Calculated properties

Q: What does r²SCAN give for Li4ZrO4 (Cmcm)?
A: The calculated band gap is 5.12 eV.

Q: What does r²SCAN+U give for Tc4Mo2Ba7O21 (R-3m)?
A: The calculated band gap is 1.09 eV.

Experimentally, Ba2P2S6 (P21/c) has a band gap of 4.3 eV (powder, 295 K, UV-vis diffuse reflectance).
Task: estimate the HSE result for barium hexathiodiphosphate(IV) (R-3m).
Answer: calculated band gap 3.11 eV

Task: estimate the GGA-PBE result for Co10YLu (P6/mmm).
Answer: calculated band gap 0.00 eV

Q: What does HSE give for Au3BiO2Br2 (C2/m)?
A: The calculated band gap is 1.78 eV.

Task: estimate the HSE result for Li2GeP2 (I-42d).
Answer: calculated band gap 1.86 eV

Q: What does HSE give for Au2K4O (I4/mmm)?
A: The calculated band gap is 1.71 eV.

Q: What does HSE give for NaLu2HF6 (C2/m)?
A: The calculated band gap is 6.41 eV.

Q: What does HSE give for RhNaK2F6 (Cc)?
A: The calculated band gap is 4.63 eV.

Q: What does HSE give for TlSbO3 (P63mc)?
A: The calculated band gap is 3.54 eV.

Q: What does r²SCAN give for PdCu2Au2 (I4/mmm)?
A: The calculated band gap is 0.00 eV.

Task: estimate the HSE result for K2NaAs (F-43m).
Answer: calculated band gap 1.23 eV